Calculated properties

Within LDA, a neutral Ga-site vacancy (site 1 of 2) in Cu₄InGa₃O₈ in C2/m (supercell of 32 atoms) (remark: doubtful) is found to have a total magnetic moment per cell of 3 μ_B.

Within optB88-vdW, the (11-20) surface of GaBP2 in P3m1 (5.2 Å film) (remark: doubtful: the gap is so narrow that the bands may be crossed or inverted) is found to have a computed band gap of 0.13 eV.

Cd₃Zn₃S₄Se₂ in P3m1 was studied in HSE06@PBE, where its computed largest E_g near the Fermi energy equals 1.528 eV and its computed occupied-unoccupied gap equals 1.528 eV.

In the lab, Na2PtH4 (I4/mmm) shows a = 5.27, c = 6.8 Å (diffraction). Within GGA-PBE, Na₂PtH₄ in I4/mmm is found to have an a-axis lattice constant of 5.270 Å, a c-axis lattice parameter of 6.726 Å, a density ρ of 4.358 g/cm^3, a mean nearest-neighbour distance of 1.902 Å and a mean bond length at the Na site for 8-fold coordination of 2.518 Å.

A two-dimensional structure of PtS₂ in P3̄m1 (3-layer) was studied in GGA-PBE, where its electron affinity equals 4.83 eV.

Within rev-vdW-DF2, a sheet of MnFeP2S6 in C2 (1 layer) is found to have a cleavage energy E_cl of 0.32 J m-2.

A two-dimensional structure of 1T-HfS₂ in P3̄m1 (1L nanosheet) was studied in LDA, where its electron affinity equals 5.43 eV.

A neutral Ti-on-Hf antisite (site 2 of 2) in Hf₂ZrTiSi₈ in Pm (24-atom supercell, referenced to the pure elements) was studied in LDA, where its E_f equals 0.10 eV.